First-principles data

In experiments on AgP2VSe6 (C2), a = 6.34, b = 11.02, c = 6.982 Å (on the paper's own axes). Calculations on AgP2VSe6 (space group C2, No. 5) with PBE+D3(BJ) yield a lattice constant a of 6.297 Å, a lattice constant b of 10.98 Å, a lattice constant c of 6.807 Å, a density of 5.132 g/cm³, a mean distance to the nearest neighbour of 2.311 Å and a β of the conventional cell of 107.3 °.
Calculations on S substituting for P (site 2 of 3) in InGa5P3As3 (space group Cm) (16.7% S) with DFT (PBEsol) yield a lattice constant a of 13.15 Å, a lattice constant b of 4.039 Å, a lattice constant c of 11.18 Å, a mean distance from the doped site to its 4 nearest neighbours of 2.480 Å and a change in volume per atom of 1.098 %.
Calculations on an antimony dopant on a niobium site in Li2NbOsO6 (space group R-3, No. 148) (1 out of 4) with DFT (PBEsol) yield a lattice constant a of 5.129 Å, a lattice constant c of 13.63 Å, a mean distance from the doped site to its 6 nearest neighbours of 2.009 Å and a change in volume per atom of -0.249 %.
With DFT (PBEsol), we obtain for a boron dopant on a carbon site (site 5 of 5) in Hf2Si3C5 (space group P3m1, No. 156) (1 out of 15) a lattice constant a of 3.280 Å, a lattice constant c of 13.60 Å, a mean distance from the doped site to its 4 nearest neighbours of 2.042 Å and a change in volume per atom of 1.403 %.
With r2SCAN meta-GGA, we obtain for a hafnium dopant on a niobium site in Ti5NbN6 (space group P-3m1, No. 164) (1 out of 4) a lattice constant a of 3.017 Å, a lattice constant c of 14.86 Å, a mean distance from the doped site to its 6 nearest neighbours of 2.195 Å and a change in volume per atom of 0.400 %.
Calculations on a platinum dopant on a cobalt site in B20 CoGe (1 out of 16) with DFT (PBE) yield a lattice constant a of 4.670 Å, a mean distance from the doped site to its 13 nearest neighbours of 2.733 Å and a change in volume per atom of 2.044 %.
Calculations on a chlorine dopant on a sulfur site in pyrite-type CdS2 (with 12.5% chlorine) with DFT (PBEsol) yield a lattice constant a of 6.327 Å, a mean distance from the doped site to its nearest neighbour of 2.666 Å and a change in volume per atom of 1.905 %.
Calculations on Si (space group I41/amd, No. 141) (ε_biaxial = -0.8%, strain plane (001)) with DFT (PBEsol) yield a lattice constant a of 3.822 Å and a lattice constant c of 5.460 Å.
With DFT (PBE), we obtain for Al substituting for Si in MoNiSi (space group F-43m) (1 in 8) a lattice constant a of 5.615 Å, a mean distance from the doped site to its 4 nearest neighbours of 2.478 Å and a change in volume per atom of 0.594 %.
With DFT (PBEsol), we obtain for GaAl6 (space group C2/m, No. 12) a lattice constant a of 9.415 Å, a lattice constant b of 2.856 Å and a lattice constant c of 8.536 Å.
With r2SCAN meta-GGA, we obtain for wurtzstannite Ag2ZnSnS4 a lattice constant a of 7.716 Å, a lattice constant b of 7.169 Å and a lattice constant c of 6.642 Å.
Calculations on WS3 (space group P4/ncc) with r2SCAN+D3(BJ) yield a lattice constant a of 5.798 Å, a lattice constant c of 11.38 Å, a density of 4.860 g/cm³, a mean distance to the nearest neighbour of 2.188 Å and a mean spacing of the layers of 5.691 Å.